Simulation summary

tetragonal CNVZr (I41md), at the lattice parameters of VNbCN
functional: PBEsol+DMFT
calculated band gap: 0.0 eV

tetragonal TeZr (P4/nmm), +2.4% biaxial strain parallel to (001)
functional: r2SCAN+D3(BJ)
volume: 26 Å³/atom
measured: unstrained TeZr (P-6m2): volume 23.63 Å³/atom (diffraction)

BaMgB2O5 (C2)
functional: DFT-PBEsol
mean electron effective mass: 0.51 m_e

tetragonal Ba2CaSrTe4 (I4/mmm)
functional: MS-B86bl
remark: doubtful
mean electron effective mass: 0.39 m_e

TiMo3C2P2 (P3m1)
functional: DFT-PBEsol
elastic constant C33: 368.8 GPa
elastic constant C44: 161.8 GPa
Poisson's ratio (Hill average): 0.299
longitudinal speed of sound in a polycrystal: 7.358 km/s
transverse speed of sound in a polycrystal: 3.938 km/s
elastic Debye temperature: 567.6 K

tetragonal AsAu3Te4 (I-42m), +0.75% biaxial strain parallel to (001)
functional: DFT-HSE06
calculated band gap: 0.0 eV

rock-salt ScSe (Fm-3m), -2% biaxial strain in the (001) plane
functional: MACE-MPA-0 (machine-learned potential)
lowest optical phonon at the zone centre (negative if imaginary): 190.4 cm⁻¹

monoclinic LuO2Sb (C2/m)
functional: optPBE-vdW
volume: 17 Å³/atom

orthorhombic Al5Si3 (Cmmm)
functional: DFT-PBEsol
volume: 15 Å³/atom

hexagonal Sb2Ti6Zn (P-62m)
functional: PET-OMAD-S (machine-learned potential)
volume: 17 Å³/atom

orthorhombic MgSSe2Zn2 (Cmc21)
functional: PET-MAD-S 1.6 (machine-learned potential)
volume: 23 Å³/atom

AgAu2Al (P63/mmc)
functional: DFT-HSE06
remark: without LO-TO splitting
highest zone-center phonon frequency: 260 cm-1

LaScNi2Sn2 (P-3m1)
functional: DFT-PBEsol
bulk modulus: 96 GPa

B4P2AsSb (R3m), at 6 GPa
functional: DFT-PBEsol
remark: doubtful: the gap is so narrow that the bands may be crossed or inverted
calculated band gap: 0.1 eV

orthorhombic As2BeSi (Pna21)
functional: SevenNet-0 (machine-learned potential)
shear modulus (Hill average): 23.08 GPa
Young's modulus (Hill average): 62.21 GPa
Poisson's ratio (Hill average): 0.348
longitudinal speed of sound in a polycrystal: 4.965 km/s
transverse speed of sound in a polycrystal: 2.398 km/s
elastic Debye temperature: 299.0 K

orthorhombic Ca2Ga4Sr (Immm), (001) in-plane biaxial strain of +3.6%, no out-of-plane cell relaxation
functional: DFT-r2SCAN
remark: doubtful: the k-mesh, or the interpolation on it, may be too coarse; without LO-TO splitting
highest zone-center phonon frequency: 195 cm-1